DFT results

crystal; symmetry; functional; result; experimental value
Ag₂HgI₄; I4̄, #82; HSE06 with spin-orbit coupling; "share of the conduction edge's spins on one axis in HSE06 50 %; spin splitting at the conduction edge in HSE06 1 meV; band gap with spin-orbit coupling in HSE06 1.95 eV; spin splitting at the valence edge in HSE06 0.000 meV; split-off energy of the valence edge in HSE06 0.919 eV; linear coefficient of the conduction edge's spin splitting in HSE06 0.16 eV Å"; Ag2HgI4 (I-4): band gap = 2.45 eV (nanostructure, diffuse reflectance)
PbYO2Cl; I4mm; HSE06 with spin-orbit coupling; "share of the conduction edge's spins on one axis in HSE06 50 %; spin splitting at the conduction edge in HSE06 2 meV; band gap with spin-orbit coupling in HSE06 4.10 eV; spin splitting at the valence edge in HSE06 22 meV; Rashba coefficient of the conduction edge in HSE06 0.28 eV Å; overall share of the conduction edge's spins on one axis in HSE06 50 %"; -
CsBi₃O₄I₂; Amm2, #38; HSE06 with spin-orbit coupling; "share of the conduction edge's spins on one axis in HSE06 51 %; spin splitting at the conduction edge in HSE06 205 meV; band gap with spin-orbit coupling in HSE06 1.99 eV; share of the valence edge's spins on one axis in HSE06 90 %; spin splitting at the valence edge in HSE06 9 meV; Rashba coefficient of the conduction edge in HSE06 1.56 eV Å"; -
AgPbSeBr; P3m1; HSE06 with spin-orbit coupling; "share of the conduction edge's spins on one axis in HSE06 50 %; spin splitting at the conduction edge in HSE06 179 meV; band gap with spin-orbit coupling in HSE06 1.23 eV; spin splitting at the valence edge in HSE06 128 meV; Rashba coefficient of the conduction edge in HSE06 1.89 eV Å; overall share of the conduction edge's spins on one axis in HSE06 50 %"; -
TlGe₃TeBr₅; P3m1, #156; HSE06 with spin-orbit coupling; "share of the conduction edge's spins on one axis in HSE06 50 %; spin splitting at the conduction edge in HSE06 0.000 meV; band gap with spin-orbit coupling in HSE06 0.46 eV; spin splitting at the valence edge in HSE06 201 meV; Rashba coefficient of the conduction edge in HSE06 0.12 eV Å; overall share of the conduction edge's spins on one axis in HSE06 50 %"; -
PbBiO₂Br; P4mm, #99; HSE06 with spin-orbit coupling; "share of the conduction edge's spins on one axis in HSE06 50 %; spin splitting at the conduction edge in HSE06 36 meV; band gap with spin-orbit coupling in HSE06 2.81 eV; spin splitting at the valence edge in HSE06 139 meV; Rashba coefficient of the conduction edge in HSE06 0.69 eV Å; overall share of the conduction edge's spins on one axis in HSE06 50 %"; PbBiO2Br (I4/mmm): band gap = 2.47 eV
Ba₂CdAs₂; Cmc2₁, #36; HSE06 with spin-orbit coupling; "share of the conduction edge's spins on one axis in HSE06 51 %; spin splitting at the conduction edge in HSE06 0.000 meV; band gap with spin-orbit coupling in HSE06 0.98 eV; share of the valence edge's spins on one axis in HSE06 50 %; spin splitting at the valence edge in HSE06 1 meV; split-off energy of the valence edge in HSE06 0.221 eV"; -
SnC₂SbH₇; R3m, #160; HSE06 with spin-orbit coupling; "share of the conduction edge's spins on one axis in HSE06 50 %; spin splitting at the conduction edge in HSE06 13 meV; band gap with spin-orbit coupling in HSE06 1.74 eV; spin splitting at the valence edge in HSE06 0.000 meV; Rashba coefficient of the conduction edge in HSE06 0.75 eV Å; Rashba coefficient of the valence edge in HSE06 0.00 eV Å"; -
Bi2InAlSe6; P3m1; HSE06 with spin-orbit coupling; "share of the conduction edge's spins on one axis in HSE06 50 %; spin splitting at the conduction edge in HSE06 75 meV; band gap with spin-orbit coupling in HSE06 0.67 eV; spin splitting at the valence edge in HSE06 118 meV; Rashba coefficient of the conduction edge in HSE06 1.16 eV Å; overall share of the conduction edge's spins on one axis in HSE06 50 %"; -
Tl₂CdAs₂Te₅; P3m1, #156; HSE06 with spin-orbit coupling; "share of the conduction edge's spins on one axis in HSE06 50 %; spin splitting at the conduction edge in HSE06 24 meV; band gap with spin-orbit coupling in HSE06 0.36 eV; spin splitting at the valence edge in HSE06 85 meV; Rashba coefficient of the conduction edge in HSE06 1.08 eV Å; overall share of the conduction edge's spins on one axis in HSE06 50 %"; -